Calculated properties

Formula & Space group & Method & Result & expt. \\
\hline
orthorhombic Ca4Co5AsP4 & Cmcm & GGA-PBE & a 3.835 Å; b lattice parameter 29.92 Å; unit cell dimension c 8.098 Å & - \\
orthorhombic SiS2 & - & r²SCAN+D3(BJ) & a 5.499 Å; b lattice parameter 9.601 Å; unit cell dimension c 5.517 Å; D_calc 2.103 g/cm3; mean nearest-neighbor separation 2.131 Å & a = 5.564 Å (structure determination, on the paper's own axes), density 2020 kg/m³, or 2.02 g/cm³ (298 K) \\